formula, space group, case, method, result, experiment
InNi₂Sb, Pmn2₁, -, PBE, DOS near EF (about ±0.2 eV) 0.436 states/eV per atom, -
AlGaInAs₃, Pmm2, "neutral vacancy on the In sublattice (V_{In}) (site 1 of 2), 24-atom cell", LDA, mean radial displacement of the defect's first coordination shell (positive outward) -0.349 Å; max. displacement of host atoms 0.373 Å, -
InScN₂, P3m1, -, r²SCAN, ΔHf -1.00 eV per atom, -
Ba3Al2Si2, Immm, "Ge substituting for Si, 10% Ge", RPBE, DOS near EF (about ±0.4 eV) 0.490 states/eV per atom, -
indium antimonide, Cmcm, "Cd atom occupying an In lattice site (Cd_{In}) (next to 6 Sb), 1 in 12", PBE, substitution energy E_sub 0.13 eV, -
SnGeSi₂O₈, Pm, -, rSCAN, orientationally averaged effective hole mass (harmonic average) 1.388 m₀, -
β-GaS, P63/mmc, "sheet, 2 layers", r2SCAN+D3(BJ), IP 6.16 eV, GaS (P63/mmc): ionisation energy 6.5 eV (ultraviolet photoemission in ultrahigh vacuum)
rutile magnesium fluoride, P4₂/mnm, -, r2SCAN+D3(BJ), calculated direct band gap 8.106 eV, band gap 12.4 eV (reflectance)